Calculated properties

Sb$_4$Se$_3$Te$_3$ (P$\bar{1}$, #2), substitutional bismuth on the selenium site (3-fold site), substitution level 1/9 | DFT-PBE | energy of substitution 0.61 eV
Ta$_3$Mo$_5$ (Im$\bar{3}$m, #229) | DFT (LDA) | bulk modulus B$_0$ 265 GPa
Ge$_{31}$P (I$\bar{4}$3m, #217) | GFN1-xTB (tight binding) | density of electronic states g(E) within roughly 0.4 eV on either side of the Fermi level 0.205 states/eV per atom
Ti$_6$Pt$_7$Al$_{16}$ (Fm$\bar{3}$m, #225) | DFT-PBE | unit-cell parameter a 12.24 Å
Zr$_2$SnPtS$_8$ (C2/m, #12) | PBE+D3(BJ) | atomic volume 21.1 Å³/atom
Mg$_5$ZnO$_6$ (Amm2, #38), neutral zinc vacancy, periodic cell with 48 atoms | optB86b-vdW | calculated maximum bandgap in the neighbourhood of the Fermi energy 2.918 eV | calculated E$_{gap}$ (HOMO-LUMO) 0.000 eV
KCl (potassium chloride), (110) thin film, thickness ~11 Å, Na replacing the outermost K atoms | PBE0@PBE | calculated minimum direct band gap 5.977 eV
IrTe$_2$ (iridium ditelluride) (C2/m, #12), (001) surface plane, d$_{slab}$ = 9.0 Å | DFT-PBE | workfunction 4.46 eV; vs observed: IrTe2 (P-3m1): work function 5.3 eV (single crystal, (001) face, 298 K, photoemission secondary-electron edge)
GaAl$_4$P$_2$Sb$_3$ (R3m, #160) | SevenNet-l3i5 (machine-learned potential) | atomic volume 25.9 Å³/atom
InS (indium monosulfide) (P$\bar{6}$m2, #187), two-dimensional crystal, 4-layer-thick film | MACE-MPA-0+D3(BJ) (machine-learned potential) | cleavage energy 0.32 J/m2
WMoGeSi$_3$ (P4mm, #99), (110) surface plane, d$_{slab}$ = 4.6 Å | PET-OMat-S (machine-learned potential) | surface energy σ 1.83 J/m2
Ti$_2$WSi$_3$Ge$_3$ (C2, #5) | PET-OMAD-S (machine-learned potential) | E$_{form}$ -0.45 eV per atom
ScGaN$_2$ (P3m1, #156), neutral nitrogen vacancy (next to 3 Ga and 1 Sc), periodic cell with 36 atoms | DFT-PBEsol | mean outward NN displacement Δr around the defect -0.023 Å | maximum displacement of a host atom from its unrelaxed position 0.148 Å
wurtzite InN (P63mc), (10-10) surface, 6.1 Å film | DFT-PBEsol | ionization potential (IP) 5.25 eV
cubic zinc sulfide | HSE06@PBE | calculated E$_{gap}$ 3.15 eV; vs observed: band gap 3.54 eV (sphalerite, 298 K)
B19 WIr, (001) surface plane, d$_{slab}$ = 19.4 Å | DFT-PBE | mean nearest-neighbor separation 2.724 Å | slab thickness between the outermost nuclei 17.52 Å | min. internuclear distance 2.700 Å
Rh$_3$Co$_2$Al$_5$ (C2/m, #12), (100) surface plane, d$_{slab}$ = 18.0 Å | DFT-PBE | surface energy σ 2.19 J/m2
Al$_4$As$_3$Sb (R3m, #160), substitutional carbon on the arsenic site (site 2 of 3), substitution level 1/12 | DFT-PBE (remark: doubtful) | energy of substitution 1.95 eV
rhombohedral CrCl3 (R-3) | DFT-HSE06 | calculated maximum bandgap in the neighbourhood of the Fermi energy 3.829 eV | calculated E$_{gap}$ (HOMO-LUMO) 3.829 eV | largest local spin magnetic moment μ$_{spin}$ 3.009 Bohr magnetons; vs observed: optical gap 1.76 eV (single crystal, low-temperature absorbance), ordered moment 2.86 μB (single crystal, for Cr, 5.5 K, single-crystal neutron diffraction)
Li$_2$PdO$_2$ (Immm, #71), (010) surface plane, d$_{slab}$ = 7.6 Å | DFT-PBEsol | surface energy σ 0.70 J/m2
ScVSn$_2$ (Pmn2$_1$, #31), (100) surface plane, d$_{slab}$ = 4.2 Å | DFT-r2SCAN | net magnetic moment μ 0.76 μB/atom
YSc$_5$N$_6$ (P2/m, #10), substitutional gallium on the scandium site (site 1 of 3), substitution level 1/10 | PET-MAD-S 1.6 (machine-learned potential) | energy of substitution 4.37 eV
GeSiO$_4$ (P2$_1$/c, #14), neutral silicon vacancy, periodic cell with 36 atoms | DFT-PBEsol (remark: doubtful: the moment doesn't fit the electron count, so bands are partly filled on this k-mesh) | net spin magnetic moment per cell 3.481 Bohr magnetons | largest local spin magnetic moment μ$_{spin}$ 0.399 Bohr magnetons
Sn (tin) (Imma, #74), (100) surface plane, d$_{slab}$ = 11.5 Å | DFT-PBEsol (remark: doubtful: the k-mesh, or the interpolation on it, may be too coarse) | density of electronic states g(E) within roughly 0.2 eV on either side of the Fermi level 0.442 states/eV per atom
Cu (Fm-3m) | vdW-DF-cx | density of electronic states g(E) within roughly 0.4 eV on either side of the Fermi level 0.317 states/eV per atom
Ga$_5$P$_2$AsSb$_2$ (Cm, #8), neutral phosphorus vacancy (site 1 of 2), 30-atom cell, chemical potentials of the pure elements | DFT-PBE (remark: doubtful: it includes the strain energy of another functional's geometry) | ΔE$_f$ 2.43 eV
Ti$_3$SnO$_8$ (R$\bar{3}$, #148) | DFT-PBEsol | atomic volume 9.9 Å³/atom
ZrHfO$_4$ (P2$_1$/m, #11), (010) surface plane, d$_{slab}$ = 5.2 Å | HSE06@PBE | calculated E$_{gap}$ 4.67 eV
SnSi$_3$O$_8$ (C2/m, #12) | GW (G0W0 from PBE) | calculated E$_{gap}$ 5.84 eV
SrSnP, (100) thin film, approximately 9 Å thick, indexed in the ordered unit cell, with Al on the outermost Sn sites | DFT-r2SCAN (remark: doubtful) | density of electronic states g(E) within roughly 0.2 eV on either side of the Fermi level 0.265 states/eV per atom
ScNbCo$_2$Sb$_2$ (R3m, #160), (11$\bar{2}$0) surface plane, d$_{slab}$ = 8.3 Å | DFT (LDA) | surface energy σ 2.06 J/m2
MoRuNi (C2/m, #12), (001) surface plane, d$_{slab}$ = 12.0 Å | DFT-PBEsol | surface energy σ 3.26 J/m2